SevenNet-0 (machine-learned potential) gives NiCuAl [P3m1] an elastic stiffness c44 of 54.21 GPa, a νH of 0.364, an aggregate compressional wave velocity VP of 5.569 km/s, a polycrystalline shear wave velocity of 2.577 km/s and an elastic Debye temperature θD of 372.3 K.
PBEsol gives AuCuPd2 [P3m1] (on the lattice of Pd2CuIn) a calculated energy band gap of 0.00 eV.
LDA predicts that ZnPb2Te3 [P-3m1] has a volume of 28.4 Å^3/atom.
r²SCAN predicts that face-centered cubic ruthenium has a volume of 13.6 Å^3/atom. Experimentally, Ru (P63/mmc) has a volume of 13.57 Å³/atom (diffraction).
r²SCAN predicts that B2 ruthenium aluminide (at 2.5 GPa) has an electron-phonon coupling strength λ of 0.383 and an electronic mean free path at T = 300 K of 9.043 nm.
PBEsol gives Ca2AsI [R-3m] a static refractive index n(0) averaged over directions of 2.564.
revTPSS predicts that ordered Ga0.5Al0.5As [P3m1] (+2.4% uniaxial strain along [0001]) has a strain energy of 5.455 meV/atom and an applied uniaxial stress (σ > 0 for tension) of 3.105 GPa.
PBEsol gives hcp Hf [P63/mmc] (at 2 GPa) a min. optical phonon freq. at Γ (imag. as negative) of 77.60 cm⁻¹, a phonon-induced electrical resistivity parallel to the basal plane at 300 K of 30.27 μΩ·cm, a c-axis ρe-ph at 300 K of 27.14 μΩ·cm, an electron-phonon coupling strength λ of 0.412 and an electronic mean free path at T = 300 K of 5.148 nm. In experiments on Hf (P63/mmc) at ambient pressure, the electron–phonon coupling constant is 0.34 (empirical, from tunnelling, Tc and specific heat). In experiments on Hf (hexagonal, P63/mmc) at ambient pressure, the resistivity is 32 μΩ cm (single crystal, in the basal plane, 273 K) and the resistivity is 32.7 μΩ cm (single crystal, along c, 273 K).
PBEsol predicts that TaCo2Al [P4/mmm] has a volume of 12.5 Å^3/atom.
GLLB-SC predicts that ordered Sc0.5Al0.5N [P4/mmm] (-1% uniaxial strain along [110]) has a direction-averaged hole mass mh (harmonic mean) of 0.437 m0.
PBEsol predicts that ordered CdTe0.25S0.75 [P-43m] has a volume of 27.0 Å^3/atom.
LDA gives Zn2MgO3 [I-4m2] (-1% biaxial strain in the (100) plane) a volume of 11.5 Å^3/atom.
HSE06 predicts that cubic FeVSb (at 6 GPa) has a calculated minimum direct energy gap of 2.172 eV.
TASK predicts that cadmium thiogallate (CdGa2S4) has a direction-averaged hole mass mh (harmonic mean) of 0.574 m0. In the lab, it shows a hole mass of 0.59 m_e (single crystal, 10 K, analysis of measured exciton spectra).
PBE predicts that cubic gallium arsenide (+1.5% biaxial strain in the (111) plane) has a strain energy of 4.126 meV/atom and a mean in-plane stress σ∥ (positive = tensile) of 1.928 GPa.
PBE+SOC gives HfSiC2 [R3m] (+2% uniaxial strain along [0001]) a direction-averaged hole mass mh (harmonic mean) of 1.052 m0.